{"compound": "InCrFCl2", "space_group": "P4/mmm", "system": "spins parallel", "method": "HISS", "net moment [μB/atom]": 0.80}
{"compound": "tetragonal RhAgIr₆", "space_group": "P4/mmm", "method": "HSE06", "energy of formation [eV/atom]": 0.27}
{"compound": "orthorhombic HgBr₂", "space_group": "Cmc2₁", "system": "under 4.5 GPa", "method": "rev-vdW-DF2", "volume [Å³/atom]": 26.2, "lab value": "HgBr2 (Cmc21) at ambient pressure: volume 32.73 Å³/atom (diffraction)"}
{"compound": "tetragonal Cs₂AgCuBr₆", "space_group": "I4/mmm", "system": "+2% biaxial strain parallel to (001)", "method": "r²SCAN", "remark": "doubtful: the gap is so narrow that the bands may be crossed or inverted", "theoretical band gap [eV]": 0.14}
{"compound": "rhombohedral UCdO₄", "method": "r²SCAN", "lattice constant a [Å]": 3.850, "lattice constant c [Å]": 17.64, "density [g/cm³]": 9.117, "mean distance to the nearest neighbour [Å]": 2.158, "shortest distance from U to its first shell of neighbours [Å]": 1.990, "longest distance from U to its first shell of neighbours [Å]": 2.281, "lab value": "a = 3.864, c = 17.46 Å (α, powder diffraction)"}
{"compound": "tetragonal Li₂BaSiO₄", "space_group": "I4̄2m", "system": "-2% biaxial strain parallel to (100)", "method": "B3PW91", "theoretical band gap [eV]": 6.80}
{"compound": "tetragonal Nb₈Ti", "space_group": "I4/mmm", "system": "-3.6% biaxial strain parallel to (100)", "method": "HSE06", "theoretical band gap [eV]": 0.00}
{"compound": "Li2Ba7Pb2P12O40", "space_group": "P-1", "method": "HSE06", "theoretical band gap [eV]": 6.08}